Formula	Symmetry	Case	experiment	Functional	Remark	Result
HfZr3Ag2	P4mm	-	-	DFT (PBEsol)	-	elastic stiffness coefficient c33 145.6 GPa; elastic stiffness coefficient c44 71.38 GPa; VRH Poisson's ratio 0.328; polycrystalline longitudinal elastic wave velocity vl 4.399 km/s; transverse wave speed cT in a polycrystalline solid 2.224 km/s; Debye temperature derived from elastic moduli 271.6 K
CsNaCdS2	I-4m2	-	-	DFT (PBEsol)	-	computed energy gap 1.7 eV
K2HgSnSe4	I-42m	+3% biaxial strain in the (001) plane	unstrained K2HgSnSe4 (I-42m): volume 28.27 Å³/atom (diffraction)	r2SCAN+rVV10	-	V/N 30 Å³ per atom
ordered Cs0.5K0.5LiTe	P4mm	-	-	vdW-DF2	-	V/N 35 Å³ per atom
Ga7PAs6	R3m	-	-	HSE06 hybrid DFT	-	computed energy gap 1.5 eV
AgYCaSrSe4	P2/m	biaxial ε∥ = +0.8%, (001) plane	-	PBE0	-	computed energy gap 2.6 eV
ordered Ta0.5Nb0.5BiO5	Amm2	-	-	r2SCAN+D3(BJ)	without LO-TO splitting	highest-frequency Γ mode without LO–TO splitting 916 cm⁻¹
As4O2S2TeSe	Cm	-	-	rVV10	-	E_form -0.5 eV/atom
wurtzite ZnS	P63mc	+4.5% shear strain between [0001] and [11-20]	unstrained ZnS (2H, P63mc): band gap 3.91 eV (2 K, gap at Gamma)	HSE06 hybrid DFT	-	computed energy gap 3.2 eV
Ag5Cd	F-43m	-	-	DFT (PBEsol)	-	electronic density of states near the Fermi level (within about 0.2 eV) 0.354 states/eV per atom
B7P2Bi3Sb2	R3m	-	-	DFT (PBEsol)	doubtful: the gap is so narrow that the bands may be crossed or inverted	computed energy gap 0.1 eV
CsSrInCl6	P312	-	-	DFT (PBEsol)	-	E_form -1.9 eV/atom
PtK2SeS	C2/c	-	-	DFT (PBEsol)	-	transverse wave speed cT in a polycrystalline solid 1.839 km/s; Debye temperature derived from elastic moduli 208.6 K
Au4Y	I4/mmm	-	-	DFT (PBEsol)	without LO-TO splitting	highest-frequency Γ mode without LO–TO splitting 183 cm⁻¹
ordered AlP0.5As0.25Sb0.25	Pmm2	-	-	HISS	-	harmonic average of the effective mass of holes over crystal directions 0.355 m_e; Voigt–Reuss–Hill shear modulus 47.41 GPa; Young's modulus (Voigt–Reuss–Hill average) 119.0 GPa; highest Γ-point phonon frequency of the simulation cell 418.3 cm⁻¹; VRH Poisson's ratio 0.256; empirically predicted hardness HV 7.159 GPa
chalcopyrite ZnSnP2	I-42d	-1% biaxial strain in the (001) plane	unstrained ZnSnP2 (chalcopyrite, I-42d): band gap 1.45 eV	B3LYP	-	computed energy gap 2.0 eV